DFT results

We ran HSE06 on beta-tungsten monoboride (ε_[010] = +1.2%, uniaxial) (remark: without LO-TO splitting) and found that its maximum zone-center phonon frequency (no LO-TO splitting) is 681 cm^-1.
We ran r2SCAN on NiAs-type CuSn (under biaxial strain of +2.4% in the (10-10) plane) (remark: without LO-TO splitting) and found that its maximum zone-center phonon frequency (no LO-TO splitting) is 202 cm^-1.
When GdSnN (space group P4/nmm) is calculated with r2SCAN (remark: without LO-TO splitting), the maximum zone-center phonon frequency (no LO-TO splitting) is 525 cm^-1.
We ran r2SCAN on LaGeTaO6 (space group P-31c) (remark: without LO-TO splitting) and found that its maximum zone-center phonon frequency (no LO-TO splitting) is 760 cm^-1.
When MgB2GeO6 (space group R-3) is calculated with PBEsol (remark: without LO-TO splitting), the maximum zone-center phonon frequency (no LO-TO splitting) is 1232 cm^-1.
When dihafnium nitride (Hf2N) (space group R-3m) is calculated with PBEsol (remark: without LO-TO splitting), the maximum zone-center phonon frequency (no LO-TO splitting) is 564 cm^-1.
When Zr4C2SbTe (space group P-6m2) is calculated with PBEsol (remark: without LO-TO splitting), the maximum zone-center phonon frequency (no LO-TO splitting) is 541 cm^-1.
We ran HSE06 on C15 Ir2La (remark: without LO-TO splitting) and found that its maximum zone-center phonon frequency (no LO-TO splitting) is 191 cm^-1.
When alpha-SnWO4 (under biaxial strain of +1% in the (001) plane) is calculated with PET-OMat-S (machine-learned potential) (remark: without LO-TO splitting), the maximum zone-center phonon frequency (no LO-TO splitting) is 894 cm^-1. In experiments on unstrained SnWO4 (Pnna), the highest zone-centre phonon is 778 cm⁻¹ (powder, micro-Raman spectroscopy).
We ran MACE-MPA-0 (machine-learned potential) on AlTeS (space group Cmcm) (at 4.5 GPa) (remark: without LO-TO splitting) and found that its maximum zone-center phonon frequency (no LO-TO splitting) is 362 cm^-1.
We ran PBEsol on MgBa2O2I2 (space group I4/mmm) (remark: without LO-TO splitting) and found that its maximum zone-center phonon frequency (no LO-TO splitting) is 387 cm^-1.
When In2S2Se (space group Cc) is calculated with HISS+SOC (remark: without LO-TO splitting), the maximum zone-center phonon frequency (no LO-TO splitting) is 375 cm^-1.
We ran r2SCAN on Ga3InP2Sb2 (space group Amm2) (remark: without LO-TO splitting) and found that its maximum zone-center phonon frequency (no LO-TO splitting) is 324 cm^-1.
When C38-type manganese aluminum germanide (under an applied pressure of 20 GPa) is calculated with HSEsol (remark: without LO-TO splitting), the maximum zone-center phonon frequency (no LO-TO splitting) is 425 cm^-1.
When NaH2SI (space group Pmma) is calculated with PET-OMat-S (machine-learned potential) (remark: without LO-TO splitting), the maximum zone-center phonon frequency (no LO-TO splitting) is 2476 cm^-1.
When Al2In5Sb7 (space group R3m) is calculated with PET-OMat-S (machine-learned potential) (remark: without LO-TO splitting), the maximum zone-center phonon frequency (no LO-TO splitting) is 296 cm^-1.
We ran rVV10 on Ti3S2Se4 (space group P3m1) (remark: without LO-TO splitting) and found that its maximum zone-center phonon frequency (no LO-TO splitting) is 339 cm^-1.
When SnSr6SiNF (space group F-43m) is calculated with SevenNet-0+D3(BJ) (machine-learned potential) (remark: without LO-TO splitting), the maximum zone-center phonon frequency (no LO-TO splitting) is 360 cm^-1.
When CuIr2Mo (space group I4/mmm) is calculated with r2SCAN (remark: without LO-TO splitting), the maximum zone-center phonon frequency (no LO-TO splitting) is 209 cm^-1.
We ran PBEsol on CaO2 (space group Cmcm) (remark: without LO-TO splitting) and found that its maximum zone-center phonon frequency (no LO-TO splitting) is 898 cm^-1.
When Cd2Mg2STe3 (space group Cm) is calculated with PBEsol (remark: without LO-TO splitting), the maximum zone-center phonon frequency (no LO-TO splitting) is 288 cm^-1.
We ran HSE06 on CSi3 (space group P-6m2) ((0001) in-plane biaxial strain of +2.25%, no out-of-plane cell relaxation) (remark: without LO-TO splitting) and found that its maximum zone-center phonon frequency (no LO-TO splitting) is 764 cm^-1.
When SrCaPd2Si2 (space group P4mm) is calculated with HSE06 (remark: without LO-TO splitting), the maximum zone-center phonon frequency (no LO-TO splitting) is 271 cm^-1.
We ran vdW-DF3-opt1 on SnTi3 (space group Pm-3m) (remark: without LO-TO splitting) and found that its maximum zone-center phonon frequency (no LO-TO splitting) is 243 cm^-1.
We ran PBEsol on tiemannite (mercuric selenide) ((110) in-plane biaxial strain of +2%, no out-of-plane cell relaxation) (remark: without LO-TO splitting) and found that its maximum zone-center phonon frequency (no LO-TO splitting) is 113 cm^-1. Measurements on unstrained HgSe (F-43m) find a highest zone-centre phonon of 132 cm⁻¹ (far-infrared reflectivity).
We ran r2SCAN+D3(BJ) on P2Te2S (space group R-3m) (remark: without LO-TO splitting) and found that its maximum zone-center phonon frequency (no LO-TO splitting) is 343 cm^-1.
When WV6Si (space group Pm-3) is calculated with PET-OMat-S (machine-learned potential) (remark: without LO-TO splitting), the maximum zone-center phonon frequency (no LO-TO splitting) is 320 cm^-1.
We ran r2SCAN on CdZn2Te3 (space group Cc) (-0.75% biaxial strain in the (001) plane) (remark: without LO-TO splitting) and found that its maximum zone-center phonon frequency (no LO-TO splitting) is 183 cm^-1.
We ran PBEsol on KLiSn2Br6 (space group R3) (remark: without LO-TO splitting) and found that its maximum zone-center phonon frequency (no LO-TO splitting) is 190 cm^-1.
When RhCaO6I (space group P312) (same cell size and shape as BaRhO6I) is calculated with PBEsol (remark: without LO-TO splitting), the maximum zone-center phonon frequency (no LO-TO splitting) is 590 cm^-1.
When tetragonal yttrium disilicide (uniaxial ε_[100] = +3%, ε⊥ = 0) is calculated with r2SCAN (remark: without LO-TO splitting), the maximum zone-center phonon frequency (no LO-TO splitting) is 399 cm^-1.
We ran PBEsol on Cd2K2OSe2 (space group C2/m) (remark: without LO-TO splitting) and found that its maximum zone-center phonon frequency (no LO-TO splitting) is 566 cm^-1.